formula; space group; system; functional; result; measured
pyrochlore Ir2Nd2O7; -; -; DFT (PBE); "a-axis lattice constant 10.41 Å; crystal density 9.238 g cm⁻³; nearest-neighbor distance averaged over all atoms 2.094 Å; minimum first-shell distance around Nd 2.254 Å; longest Nd–neighbour distance in the first coordination sphere 2.530 Å"; a = 10.386 Å (single crystal, powder and single-crystal XRD)
CuSn2ZnO4; Imm2; at 3 GPa; r²SCAN+rVV10; "a-axis lattice constant 5.340 Å; length of lattice vector b 5.438 Å; c-axis lattice parameter 8.350 Å; crystal density 5.894 g cm⁻³; nearest-neighbor distance averaged over all atoms 2.014 Å; average nearest-neighbor distance at the 4-coordinate Cu site 1.947 Å"; -
Cu2Ni2Co; R3m, rhombohedral; -1.5% biaxial strain in the (0001) plane; DFT (PBEsol); "a-axis lattice constant 2.430 Å; c-axis lattice parameter 30.79 Å; crystal density 9.601 g cm⁻³; nearest-neighbor distance averaged over all atoms 2.426 Å; minimum first-shell distance around Cu 2.430 Å; longest Cu–neighbour distance in the first coordination sphere 2.522 Å"; -
ZrZn3Cs2F12; R-3m, rhombohedral; +3.6% biaxial strain in the (0001) plane; r2SCAN meta-GGA; "a-axis lattice constant 7.663 Å; crystal density 4.071 g cm⁻³; nearest-neighbor distance averaged over all atoms 2.152 Å; minimum first-shell distance around Zn 2.025 Å"; -
VI2; P-3m1, trigonal; -; PBE+D3(BJ); "a-axis lattice constant 4.046 Å; c-axis lattice parameter 6.494 Å; crystal density 5.497 g cm⁻³; nearest-neighbor distance averaged over all atoms 2.813 Å"; a = 4.058, c = 6.753 Å (CdI2 type), density 5.26 g/cm³
La3Si2; P4/mbm; at 3 GPa; DFT-LDA; "a-axis lattice constant 7.671 Å; c-axis lattice parameter 4.261 Å; crystal density 6.264 g cm⁻³; nearest-neighbor distance averaged over all atoms 2.816 Å; minimum first-shell distance around La 3.108 Å; longest La–neighbour distance in the first coordination sphere 3.142 Å"; La3Si2 (P4/mbm) at ambient pressure: a = 7.87, c = 4.5 Å, density 5.633 g/cm³ (X-ray)
MoHfO5; Pm, monoclinic; +3% biaxial strain in the (001) plane; DFT (PBE); "a-axis lattice constant 4.095 Å; length of lattice vector b 3.907 Å; c-axis lattice parameter 6.525 Å; crystal density 5.739 g cm⁻³; nearest-neighbor distance averaged over all atoms 1.899 Å; minimum first-shell distance around Hf 1.995 Å"; -
CuNaS; P4/nmm, tetragonal; +3% biaxial strain in the (001) plane; DFT (PBEsol); "a-axis lattice constant 3.978 Å; c-axis lattice parameter 6.423 Å; crystal density 3.875 g cm⁻³; nearest-neighbor distance averaged over all atoms 2.561 Å; minimum first-shell distance around S 2.419 Å; longest S–neighbour distance in the first coordination sphere 2.419 Å"; -
WTaC2; R-3m, rhombohedral; -4.5% biaxial strain in the (10-10) plane; DFT (PBE); "a-axis lattice constant 3.197 Å; c-axis lattice parameter 14.62 Å; crystal density 15.67 g cm⁻³; nearest-neighbor distance averaged over all atoms 2.156 Å; minimum first-shell distance around W 2.151 Å; longest W–neighbour distance in the first coordination sphere 2.206 Å"; -
V2NbHfO8; P2, monoclinic; no spin; DFT (PBE); "a-axis lattice constant 5.493 Å; length of lattice vector b 5.500 Å; c-axis lattice parameter 5.624 Å; crystal density 5.599 g cm⁻³; nearest-neighbor distance averaged over all atoms 1.962 Å"; -
TiSiC2; P63mc, hexagonal; -1.5% biaxial strain in the (0001) plane; DFT (PBE); "a-axis lattice constant 3.188 Å; c-axis lattice parameter 10.55 Å; crystal density 3.576 g cm⁻³; nearest-neighbor distance averaged over all atoms 1.918 Å; minimum first-shell distance around Ti 1.975 Å; longest Ti–neighbour distance in the first coordination sphere 2.122 Å"; -
Cu3Pt2Co3; P-4m2, tetragonal; -; DFT (PBEsol); "a-axis lattice constant 3.642 Å; c-axis lattice parameter 7.272 Å; crystal density 13.04 g cm⁻³; nearest-neighbor distance averaged over all atoms 2.556 Å; minimum first-shell distance around Pt 2.542 Å; longest Pt–neighbour distance in the first coordination sphere 2.605 Å"; -